{"compound": "MgVBr₆", "space_group": "R3̄, #148", "system": "under biaxial strain of +3% in the (0001) plane, other dimensions fixed", "method": "PBEsol", "net magnetization [Bohr magnetons per atom]": 0.12}
{"compound": "Ti₂Cu₃", "space_group": "I4/mmm, #139", "method": "r2SCAN", "net magnetization [Bohr magnetons per atom]": 0.28}
{"compound": "Ca₃ZrTiRuO₉", "space_group": "Amm2, #38", "method": "r2SCAN", "net magnetization [Bohr magnetons per atom]": 0.13}
{"compound": "MoFe₂Pt₃", "space_group": "P4/mmm, #123", "system": "under biaxial strain of -2.4% in the (001) plane, other dimensions fixed", "method": "PBEsol", "net magnetization [Bohr magnetons per atom]": 1.03}
{"compound": "IrCo₅Ni", "space_group": "Cmcm, #63", "method": "HSE06", "net magnetization [Bohr magnetons per atom]": 1.60}
{"compound": "Co₃Pt₂", "space_group": "P3̄m1, #164", "system": "(0001) plane strained biaxially by +0.75%", "method": "PBEsol+SOC", "net magnetization [Bohr magnetons per atom]": 1.08}
{"compound": "CaMn₂P₂", "space_group": "I4/mmm, #139", "system": "AFM, alternating (110) planes", "method": "PBEsol", "net magnetization [Bohr magnetons per atom]": 0.00}
{"compound": "TiMnTe₄", "space_group": "C2/m, #12", "system": "under 2 GPa", "method": "optB88-vdW", "net magnetization [Bohr magnetons per atom]": 0.54}
{"compound": "Pd₂Pt₃Ni₂", "space_group": "I4mm, #107", "method": "r2SCAN", "net magnetization [Bohr magnetons per atom]": 0.46}
{"compound": "NbCo₄B₂", "space_group": "Cmmm, #65", "system": "FM", "method": "BEEF-vdW", "net magnetization [Bohr magnetons per atom]": 0.39}
{"compound": "beta-manganese monoboride", "system": "↑↓↑↓ spin order", "method": "PBEsol", "net magnetization [Bohr magnetons per atom]": 0.00, "observed": "MnB (Pnma): saturation moment per atom = 0.96 μB (0 K)"}
{"compound": "Fe3Ni7", "space_group": "C2/m", "system": "+1.5% biaxial strain in the (001) plane", "method": "HSE03", "net magnetization [Bohr magnetons per atom]": 1.55, "observed": "unstrained Fe0.3Ni0.7 (alloy, Fm-3m): saturation moment per atom = 1.26 μB (magnetisation)"}